First-principles data

Formula & Space group & Case & Theory & Remark & Result & expt. \\
\hline
Pd₈Au₂AlIn & #2 & - & LAK & - & mean density of states in a window of roughly ±0.4 eV centred on E_F 0.485 states/eV per atom & - \\
In3GaBi4 & I-42m & - & r2SCAN+D3(BJ)-ATM & - & E_form -0.04 eV atom⁻¹ & - \\
AsPTe₃ & #10 & - & rVV10 & doubtful: the cell and its end members may not have kept one structure & mixing enthalpy with respect to R-3m As₂Te₃ and R-3m P₂Te₃ 5.438 meV per atom & - \\
Mn₂Al₂Ge & #164 & - & HSE06 & doubtful & bulk modulus K 47 GPa & - \\
TaW₄Mo & #164 & - & r²SCAN & - & phonon-induced electrical resistivity parallel to the basal plane at 300 K 4.270 uOhm cm; phonon contribution to the c-axis resistivity at 300 K 4.840 uOhm cm; electron-phonon interaction constant lambda 0.198; electron MFP at 300 K 23.79 nm & - \\
NaGaAs & #12 & (001) biaxial strain, ε = -1% & HSE06 & - & mean atomic volume 23.2 A^3/atom & - \\
Be2SbN3 & Cmc21 & - & PBEsol & - & mean atomic volume 9.6 A^3/atom & - \\
MgAgPdZn & #216 & - & r²SCAN & - & mass density 8.102 g/cc; mean distance to the closest neighbouring atom 2.725 Å; unit cell dimension a 6.293 Å; average distance from the Ag site to its 8 nearest neighbors 2.725 Å & - \\
ZnHfN₂ & #141 & - & PBEsol & - & E_form -1.07 eV atom⁻¹ & - \\
W₂TaMo₃ & #10 & - & PBEsol & - & mean atomic volume 15.8 A^3/atom & - \\
Rb2K2Sr3CaSb4 & Fmm2 & - & HSE06 & - & theoretical band gap 1.82 eV & - \\
TlAgSe & #129 & - & SG4 & - & mean atomic volume 24.2 A^3/atom & TlAgSe (Pnma): volume 25.11 Å³/atom (diffraction) \\
RhAg & #164 & cell parameters taken from RhPd & vdW-DF3-opt1 & - & mean density of states in a window of roughly ±0.2 eV centred on E_F 1.065 states/eV per atom; mean magnitude of the group velocity on the Fermi surface 3.473 10⁵ m/s & - \\
LuCuSi & P63/mmc & - & r2SCAN+SOC & - & E_form -0.69 eV atom⁻¹ & - \\
infinite-layer SrCuO2 & P4/mmm & +3.6% uniaxial strain along [110], other dimensions held & r²SCAN & - & mean distance to the closest neighbouring atom 2.149 Å; shortest O–X distance (X in the first shell) 1.989 Å; distance from O to its farthest first-shell neighbor 1.989 Å & - \\
Rb₂YScS₄ & #10 & - & PBEsol & doubtful & electron effective mass m* 0.61 m_e & - \\
W & #223 & (001) biaxial strain, ε = +0.75% & AM05 & - & mean density of states in a window of roughly ±0.2 eV centred on E_F 0.304 states/eV per atom; strain-induced change in total energy 3.886 meV per atom; direction-averaged in-plane stress σ_ip (positive for tension) 5.340 GPa & - \\
MgMoTeO₆ & #149 & cell parameters taken from MgMnTeO₆ & SevenNet-l3i5 (machine-learned potential) & without LO-TO splitting & maximum zone-center phonon frequency (no LO-TO splitting) 689 cm^-1 & - \\
Ni₃Zn₃Ge & #166 & - & vdW-DF-C09 & - & mean atomic volume 12.7 A^3/atom & - \\
RbTlS & #160 & - & r2SCAN+D3(BJ)-ATM & without LO-TO splitting & maximum zone-center phonon frequency (no LO-TO splitting) 213 cm^-1 & - \\
ZrS2 & R-3m & on the lattice of ZrSe2 & rVV10 & without LO-TO splitting & maximum zone-center phonon frequency (no LO-TO splitting) 286 cm^-1 & unstrained ZrS2 (P-3m1): highest zone-centre phonon 335 cm⁻¹ (Raman at room temperature) \\
Au & Fm-3m & +0.75% uniaxial strain along [111] & r2SCAN+D4 & - & mean density of states in a window of roughly ±0.2 eV centred on E_F 0.269 states/eV per atom; mean magnitude of the group velocity on the Fermi surface 14.27 10⁵ m/s; directionally averaged bare plasma frequency 9.198 eV; in-plane Drude plasma frequency 9.217 eV; free-carrier plasma energy in the c direction 9.161 eV; direction-averaged ρλ 8.427 10⁻¹⁶ Ω m² & unstrained Au (Fm-3m): plasma energy 9 eV (Drude, interband term separate), plasma energy 9.03 eV (by Drude fit to optical constants) \\
ordered Cd₀.₂₅Hg₀.₇₅O & #6 & - & rVV10 & without LO-TO splitting & maximum zone-center phonon frequency (no LO-TO splitting) 526 cm^-1 & - \\
PdRh₃Co₆ & #38 & - & PET-OMat-S (machine-learned potential) & - & G_Hill 99.65 GPa; Young's modulus (Voigt–Reuss–Hill average) 252.4 GPa; highest zone-center phonon frequency of the computed cell 238.4 cm^-1; mixing enthalpy with respect to I4/mmm Rh₂Co₃ and I4/mmm Pd₂Co₃ 17.34 meV per atom; Poisson's ratio (Voigt–Reuss–Hill average) 0.267; longitudinal wave speed c_L in a polycrystal 5.513 km s⁻¹ & - \\
SrPb4SeS4 & Imm2 & - & r²SCAN & - & reciprocal of the direction-averaged inverse hole effective mass 0.236 m_e; highest zone-center phonon frequency of the computed cell 235.0 cm^-1; mixing enthalpy with respect to Immm SrPb₄Se₅ and Immm SrPb₄S₅ -0.231 meV per atom & - \\
PbSbNO₂ & #46 & - & HSE06 & - & theoretical band gap 0.71 eV & - \\
TaTiMo₂P₄ & #25 & - & LDA & - & mean density of states in a window of roughly ±0.2 eV centred on E_F 0.337 states/eV per atom & - \\
Ba₂N₂F & #15 & - & vdW-DF3-opt2 & - & E_form -1.69 eV atom⁻¹ & - \\
Ag₂CdPbS₂Se₂ & #42 & sheared by +2.4% between the [100] and [010] axes & PBEsol+D3 & - & mean density of states in a window of roughly ±0.2 eV centred on E_F 0.166 states/eV per atom & - \\
VIr₂Rh & #123 & (110) biaxial strain, ε = -1% & r2SCAN+SOC & - & mean atomic volume 13.5 A^3/atom & - \\
Hf₃ZrSe₅Te₃ & #156 & cell parameters taken from Hf₃TiSe₅Te₃ & rVV10 & - & wavenumber of the lowest-lying optical phonon at the Brillouin zone centre (negative if imaginary) 15.97 cm^-1 & - \\
Mo₅PtAl₂ & #115 & - & r²SCAN & - & mean atomic volume 15.2 A^3/atom & - \\